crystal & symmetry & system & functional & remark & result & measured \\
\hline
BiCaMg (100) surface & No. 139 & thickness t = 4.5 Å & LDA & - & computed lowest direct band-gap energy E$_{dir}$ 0.168 eV & - \\
B$_{2}$MgS$_{4}$ (100) surface & No. 87 & thickness t = 13.5 Å & HSE06 & - & computed lowest direct band-gap energy E$_{dir}$ 3.342 eV & - \\
Mo2SeS3 & Pm & sheet, 3 layers & GW (G0W0 from PBEsol) & - & computed lowest direct band-gap energy E$_{dir}$ 1.670 eV & - \\
Ag2GaBS4 & I-4 & (100) surface, 5.5 Å film & HISS & - & computed lowest direct band-gap energy E$_{dir}$ 3.137 eV & - \\
stannite-type CdCu$_{2}$SiTe$_{4}$ (100) surface & - & thickness t = 15.2 Å & PBEsol & - & computed lowest direct band-gap energy E$_{dir}$ 0.736 eV & - \\
CsAgTeCl6 & P312 & - & HSE06 & - & computed lowest direct band-gap energy E$_{dir}$ 3.737 eV & - \\
delafossite AlCuO$_{2}$ (11-20) surface & No. 166 & thickness t = 7.1 Å & HSE06 & - & computed lowest direct band-gap energy E$_{dir}$ 2.959 eV & - \\
MgBi2O4 & C2/m & (010) surface, 6.7 Å film & HSE06 & - & computed lowest direct band-gap energy E$_{dir}$ 3.394 eV & - \\
BaCs$_{2}$I$_{4}$ (010) surface & No. 12 & thickness t = 12.7 Å & PBEsol & - & computed lowest direct band-gap energy E$_{dir}$ 3.095 eV & - \\
Ga$_{6}$S$_{2}$SeTe$_{3}$ & No. 8 & two-dimensional crystal, thickness of 2 layers & HSE12s & - & computed lowest direct band-gap energy E$_{dir}$ 2.242 eV & - \\
BCdLiO$_{3}$ (110) surface & No. 2 & thickness t = 8.8 Å & HSEsol & - & computed lowest direct band-gap energy E$_{dir}$ 3.904 eV & - \\
Cd4ZnS4Se & R3m & (11-20) surface, 6.1 Å film & HSE06 & - & computed lowest direct band-gap energy E$_{dir}$ 2.716 eV & - \\
CdHgMg$_{2}$Se$_{4}$ (11-20) surface & No. 156 & thickness t = 4.3 Å & HSEsol & - & computed lowest direct band-gap energy E$_{dir}$ 3.089 eV & - \\
Ba$_{4}$BiI$_{5}$ & No. 71 & - & HSE12s & - & computed lowest direct band-gap energy E$_{dir}$ 1.783 eV & - \\
Cd$_{2}$S$_{3}$Zn (010) surface & No. 31 & thickness t = 12.1 Å & HSE06 & - & computed lowest direct band-gap energy E$_{dir}$ 2.661 eV & - \\
Rb2KAt3 & P-3m1 & - & HSE06 & - & computed lowest direct band-gap energy E$_{dir}$ 3.850 eV & - \\
ThCuPO & P4/nmm & (100) surface, 7.7 Å film & BEEF-vdW & doubtful: the gap is so narrow that the bands may be crossed or inverted & computed lowest direct band-gap energy E$_{dir}$ 0.238 eV & - \\
K3Cl2I & P-3m1 & (11-20) surface, 11.4 Å film & N12-SX & - & computed lowest direct band-gap energy E$_{dir}$ 4.388 eV & - \\
alpha-PbO2 & Pbcn & (010) surface, 14.8 Å film & PBEsol & - & computed lowest direct band-gap energy E$_{dir}$ 0.262 eV & - \\
AlAuS$_{2}$ & No. 84 & - & HSE06 & - & computed lowest direct band-gap energy E$_{dir}$ 4.761 eV & - \\
CuGaSTe & Cc & (010) surface, 12.0 Å film & HSE06 & - & computed lowest direct band-gap energy E$_{dir}$ 2.254 eV & - \\
AlGaIn2Te4(100) slab & I-42m & film 4.1 angstroms in thickness & HISS & - & computed lowest direct band-gap energy E$_{dir}$ 1.106 eV & - \\
AlIn$_{4}$PSb$_{4}$ (100) surface & No. 44 & thickness t = 6.7 Å & r2SCAN & - & computed lowest direct band-gap energy E$_{dir}$ 0.757 eV & - \\
CaLaPTe (11-20) surface & No. 160 & thickness t = 15.1 Å & HSE06 & - & computed lowest direct band-gap energy E$_{dir}$ 1.326 eV & - \\
Br$_{6}$Cd$_{2}$Sn & No. 12 & - & HSE06+D3 & - & computed lowest direct band-gap energy E$_{dir}$ 3.632 eV & - \\
Hf3Ti2S10 & C2/m & sheet, 2 layers & r2SCAN & - & computed lowest direct band-gap energy E$_{dir}$ 0.764 eV & - \\
CsRbPdS2 & Imm2 & - & HSE03 & - & computed lowest direct band-gap energy E$_{dir}$ 2.497 eV; hole effective mass m$_{h}$* harmonically averaged over directions 1.186 m_e & - \\
AcNaTe$_{2}$ (11-20) surface & No. 166 & thickness t = 9.4 Å & N12-SX & - & computed lowest direct band-gap energy E$_{dir}$ 2.540 eV & - \\
B$_{2}$PSb (11-20) surface & No. 160 & thickness t = 3.5 Å & HSE06 & - & computed lowest direct band-gap energy E$_{dir}$ 1.968 eV & - \\
AgCd$_{2}$GaSe$_{4}$ & No. 121 & - & HISS & - & computed lowest direct band-gap energy E$_{dir}$ 1.802 eV; hole effective mass m$_{h}$* harmonically averaged over directions 0.373 m_e & AgCd2GaSe4 (Pmn21): band gap = 1.7 eV (293 K, optical absorption edge) \\
AsGeSbSr$_{2}$ (100) surface & No. 2 & thickness t = 13.5 Å & HSE06 & - & computed lowest direct band-gap energy E$_{dir}$ 1.167 eV & - \\
HPbOI & C2/m & sheet, 1 layer & HSE06 & - & computed lowest direct band-gap energy E$_{dir}$ 3.601 eV & - \\